We ran PET-OMat-S+D3(BJ) (machine-learned potential) on an In_i^{×} center in indium mononitride (In-rich environment, 36 atoms per supercell) and found that its energy of formation is 5.54 eV. As measured, Bi2Te3 (R-3m) has a smallest direct gap of 0.18 eV. When dibismuth tritelluride (space group R-3m, No. 166) is calculated with PBE+D3(BJ), the calculated smallest valence-to-conduction band gap at the same k-point is 0.229 eV. When the Sc2TiSiO7 (0 1 0) surface (space group Cm, No. 8) (4.3 Å thick film) is calculated with HSE06, the electron affinity is 1.51 eV. We ran HSEsol on an Al_Ge center (site 1 of 2) in SnGeSiN4 (space group Pm, No. 6) (1/4 substitution) and found that its calculated max. energy gap near E_F is 1.877 eV, its calculated ε(lowest unoccupied) − ε(highest occupied) is 0.000 eV, its total spin magnetic moment of the cell is 1 μ_B and its largest atomic spin magnetic moment is 0.290 μ_B. We ran PBE on a Vac_Si^{×} center (next to 4 Sc, 2 Si and 3 V) in ScVSi2 (space group Pmn21, No. 31) (32-atom supercell, referenced to the pure elements) and found that its energy of formation is 2.40 eV. When Y2Sc3Al2InN8 (space group Pmm2) is calculated with PBE (remark: doubtful), the mean electronic dielectric constant ε_∞ is 9.218 and the isotropically averaged refractive index n(λ → ∞) is 3.036. We ran HSE06@PBE on the (11-20) surface of GeSi5 (space group P3m1) (5.9 Å film, hydrogen-capped) and found that its calculated VBM–CBM gap is 2.17 eV. When the (11-20) surface of CdMnSSe (space group R3m) (7.6 Å film) is calculated with LDA (remark: not the ground state), the magnetization M is 1.24 μB/atom. When the (001) surface of anhydrite (CaSO4) (space group Cmcm) (3.5 Å film) is calculated with LDA, the ionization energy is 7.10 eV. When a S_Cl center in rubidium chloride (space group Cmmm, No. 65) (biaxial ε_∥ = -1.2% on (110), doping level 1/16) is calculated with PBEsol, the lattice parameter along the a axis is 5.432 Å, the unit-cell edge length b is 5.589 Å, the cell length c is 3.841 Å, the ⟨d_NN⟩ (dopant site, 8-fold coordination) is 3.380 Å and the relative change in volume per atom is 0.837 %. We ran PBE+D3(BJ) on a Zn_Mg^{×} center in ordered Mg0.5Zn0.5O (space group R-3m, No. 166) (28-atom supercell, referenced to the pure elements) and found that its energy of formation is 2.82 eV. We ran PBE+rVV10L on Nb2SC MAX phase (remark: doubtful: it includes the strain energy of another functional's geometry) and found that its ΔH_f is -0.91 eV per atom. We ran LDA on the WGeSi (0 0 1) surface (space group Cmcm, No. 63) (4.6 Å thick film) and found that its nearest-neighbor distance averaged over all atoms is 2.544 Å, its film thickness measured between the outermost atomic centers is 3.104 Å and its shortest nearest-neighbor distance is 2.509 Å. We ran PET-MAD-S 1.6 (machine-learned potential) on ordered BaSe0.5S1.5 (space group P1, No. 1) and found that its ΔH_f is -1.70 eV per atom. We ran HSE03 on ordered Hf0.25Zr0.25Ti0.5O2 (space group P2, No. 3) and found that its calculated max. energy gap near E_F is 4.521 eV and its calculated ε(lowest unoccupied) − ε(highest occupied) is 4.521 eV. We ran PBEsol on the IrCoGe2 (0 0 1) surface (space group P21, No. 4) (4.8 Å thick film) and found that its nearest-neighbor distance averaged over all atoms is 2.367 Å, its film thickness measured between the outermost atomic centers is 3.023 Å and its shortest nearest-neighbor distance is 2.355 Å. When RhNiAs (P4/nmm) is measured, the volume is 12.93 Å³/atom (diffraction). When RhNiAs (space group P4/nmm, No. 129) is calculated with PBEsol, the volume per atom is 12.9 Å³ per atom. We ran PBEsol on a Cl_Se center (next to 3 Li) in LiNa2CuSe2 (space group P-6m2, No. 187) (Cl doping level: 12.5%) and found that its lattice parameter along the a axis is 4.164 Å, its cell length c is 8.152 Å, its ⟨d_NN⟩ (dopant site, 3-fold coordination) is 2.388 Å and its relative change in volume per atom is 3.865 %. When a 2D sheet of 2H-niobium(IV) sulfide (space group P63/mmc, No. 194) (1L) is calculated with PBE+D3(BJ), the E_vac − E_F is 6.03 eV. We ran PBE on the ZrNiSi2 (1 0 0) surface (space group Pmn21, No. 31) (5.8 Å thick film) and found that its E_vac − E_F is 3.93 eV. We ran SCAN on ScIn2Y3Al6N12 (space group P31m) and found that its electron band mass is 0.27 m_0. We ran BLYP on a V_Sb^{×} center in a sheet of GeBiSbTe4 (28-atom supercell, referenced to the pure elements) (remark: doubtful: it includes the strain energy of another functional's geometry) and found that its energy of formation is 0.68 eV. When the GeSi2N4 (0 1 0) surface (space group P21/m, No. 11) (5.9 Å thick film) is calculated with PBE+D3, the electron affinity is 4.41 eV. When the (11-20) surface of La2IrAgSb2 (space group R3m) (7.1 Å film) is calculated with PBEsol, the ionization energy is 3.71 eV.